Simulation summary

LaYPd2 (space group Amm2) was studied in HISS, where its electronic DOS in a window of about ±0.2 eV centered on the Fermi energy equals 0.520 states/eV per atom and its Fermi-surface average of v_F equals 5.481 10⁵ m/s.

Within r2SCAN meta-GGA, Hf₂Rh₂AsP (space group P4̄m2, tetragonal) (remark: doubtful) is found to have a low-frequency dielectric constant of 20.3.

Within GGA-PBEsol, zinc-blende GaAs (space group F4̄3m, cubic) (+1.2% uniaxial strain along [111]) is found to have a V/N of 22.9 Å³ per atom. In experiments on unstrained GaAs (F-43m), the volume is 22.59 Å³/atom (diffraction).

Within GGA-PBEsol, V2NiCu (space group P4/mmm) is found to have a min. optical phonon freq. at Γ (imag. as negative) of 146.1 cm-1, a phonon-limited basal-plane resistivity at 300 K of 16.13 micro-ohm cm, a phonon contribution to the c-axis resistivity at 300 K of 22.99 micro-ohm cm, an electron-phonon interaction constant lambda of 0.548 and an electronic MFP λ_e (T = 300 K) of 4.327 nm.

Within r2SCAN+rVV10, monoclinic Ga₂Se₃ (+1.6% biaxial strain in the (001) plane) is found to have a V/N of 25.2 Å³ per atom. In experiments on unstrained Ga2Se3 (Cc), the volume is 24.56 Å³/atom (diffraction).

Within r2SCAN+rVV10, Hf₂ZrSe₄Te₂ (space group P3m1, trigonal) (at 1 GPa) (remark: without LO-TO splitting) is found to have a maximum zone-center phonon frequency (no LO-TO splitting) of 254 cm-1.

Within PBEsol+DMFT, CuNb2Sb3 (space group P-4m2) (+0.75% uniaxial strain along [001]) is found to have a max. long-lived d moment (PM state) of 0.194 μB, a largest instantaneous d-shell magnetic moment of 1.769 μB and a quasiparticle mass renormalisation of 1.139.

BaAuCu (space group P6̄m2, hexagonal) was studied in BLYP, where its electronic DOS in a window of about ±0.2 eV centered on the Fermi energy equals 0.372 states/eV per atom, its Fermi-surface average of v_F equals 6.073 10⁵ m/s, its VRH shear modulus G equals 20.12 GPa, its isotropic Young's modulus in the Voigt–Reuss–Hill (VRH) scheme equals 53.23 GPa, its stiffness matrix element C11 equals 83.00 GPa and its stiffness matrix element C12 equals 47.27 GPa.

Y₂PtO₂ (space group I4/mmm, tetragonal) was studied in SevenNet-l3i5 (machine-learned potential), where its stiffness matrix element C44 equals 5.64 GPa and its Poisson's ratio ν_H in the Hill approximation equals 0.376.

Rh2ZnAl (space group P4/mmm) was studied in PET-MAD-S 1.6 (machine-learned potential), where its formation energy per atom equals -0.86 eV atom⁻¹.

B19 VPt (space group Pmma, orthorhombic) (+4.5% uniaxial strain along [001], other dimensions held) was studied in HSE06 hybrid DFT, where its min. optical phonon freq. at Γ (imag. as negative) equals -74.87 cm-1.

Within rVV10, YInI₄ (space group C2/m, monoclinic) (remark: without LO-TO splitting) is found to have a maximum zone-center phonon frequency (no LO-TO splitting) of 169 cm-1.

Within vdW-DF2, AgCuSb (space group P4/nmm, tetragonal) is found to have a V/N of 21.8 Å³ per atom.

Within MACE-MPA-0 (machine-learned potential), Ca₂Si₃ (space group Immm, orthorhombic) is found to have a V/N of 20.6 Å³ per atom.

Within GGA-PBEsol, CaCdAl₈O₁₄ (space group C2, monoclinic) (remark: doubtful) is found to have a hole effective mass (harmonic mean over directions) of 1.505 m_e.

TaCoSi (space group Cmcm, orthorhombic) was studied in GGA-PBEsol, where its min. optical phonon freq. at Γ (imag. as negative) equals 115.0 cm-1, its electron-phonon interaction constant lambda equals 0.364 and its electronic MFP λ_e (T = 300 K) equals 5.338 nm.

Within GGA-PBEsol, VMoSi (space group Ima2) (on the lattice of TiMoSi) is found to have an electron-phonon interaction constant lambda of 0.722 and an electronic MFP λ_e (T = 300 K) of 1.951 nm.

Within HSE06 hybrid DFT, NiAl2 (space group P21/m) is found to have a V/N of 13.4 Å³ per atom.

Within HSE06 hybrid DFT, Pd₂CuGa (space group P4/mmm, tetragonal) is found to have a V/N of 13.9 Å³ per atom.

B19 MoIr (-1% biaxial strain in the (001) plane) was studied in MACE-MPA-0 (machine-learned potential), where its energy difference ΔE with respect to the unstrained lattice equals 6.894 meV atom⁻¹ and its avg. in-plane stress (+ = tension) equals -7.596 GPa.

NaInSe₂ (space group C2, monoclinic) was studied in DD-r2SCANH, where its calculated direct band gap equals 2.277 eV.

SiO2 (space group C2) was studied in HSE06 hybrid DFT, where its a-axis length equals 5.105 angstrom, its b lattice parameter equals 8.737 angstrom, its unit-cell parameter c equals 8.367 angstrom, its mass per unit volume equals 2.139 g/cc, its average distance from each atom to its closest neighbor equals 1.608 angstrom and its conventional unit-cell parameter β equals 91.52 deg. In the lab, SiO2 (amorphous, fused quartz fiber) shows a density of 2.2 g/cm³.

AlBAs₂ (space group P4̄m2, tetragonal) (-2% biaxial strain in the (100) plane) was studied in PET-OMAD-S (machine-learned potential), where its average lattice thermal conductivity at 300 K equals 35.48 W/(m K), its lattice thermal conductivity κ_⊥ (normal to c) at 300 K equals 44.61 W/(m K), its lattice contribution to the c-axis thermal conductivity at 300 K equals 17.21 W/(m K) and its isotropic average of the lattice thermal conductivity tensor at 300 K in the absence of isotopic disorder equals 36.15 W/(m K).

Within r2SCAN meta-GGA, Ti4Cd (space group Fmmm) is found to have a mass per unit volume of 5.662 g/cc, an average distance from each atom to its closest neighbor of 2.861 angstrom and a mean bond length at the Cd site for 12-fold coordination of 3.023 angstrom.

Within r2SCAN meta-GGA, VNb₃C₂N₂ (space group P3m1, trigonal) is found to have a formation energy per atom of -0.77 eV atom⁻¹.

Within GGA-PBEsol, GaAlN₂ (space group Cm, monoclinic) (+2.25% uniaxial strain along [100]) is found to have an energy difference ΔE with respect to the unstrained lattice of 4.814 meV atom⁻¹ and a longitudinal stress in uniaxial tension (+) or compression (−) of 6.285 GPa.

AuIn (space group P1̄, triclinic) was studied in GGA-PBEsol, where its electronic DOS in a window of about ±0.2 eV centered on the Fermi energy equals 0.287 states/eV per atom, its Fermi-surface average of v_F equals 11.25 10⁵ m/s, its orientationally averaged unscreened plasma frequency equals 7.399 eV and its direction-averaged ρλ equals 11.29 10⁻¹⁶ Ω m².

RbKMgGeO4 (space group I-4) was studied in optPBE-vdW, where its hole effective mass (harmonic mean over directions) equals 2.900 m_e, its VRH shear modulus G equals 21.97 GPa, its isotropic Young's modulus in the Voigt–Reuss–Hill (VRH) scheme equals 58.41 GPa, its stiffness matrix element C11 equals 119.0 GPa, its stiffness matrix element C12 equals 26.74 GPa and its stiffness matrix element C13 equals 47.73 GPa.

CaAuGaAl₂ (space group I4mm, tetragonal) was studied in HSE06 hybrid DFT, where its V/N equals 19.9 Å³ per atom.

Within optB86b-vdW+U, VSnO₄ (space group I4₁md, tetragonal) is found to have a magnetic moment of 0.17 μB/atom.

Within r2SCAN meta-GGA, Sr2K2AsPO8 (space group Amm2) is found to have a low-frequency dielectric constant of 10.7.

Within PBEsol+DMFT, CsCl-type RuSi (-3.6% uniaxial strain along [111]) is found to have a max. long-lived d moment (PM state) of 0.017 μB, a largest instantaneous d-shell magnetic moment of 1.394 μB and a quasiparticle mass renormalisation of 1.060.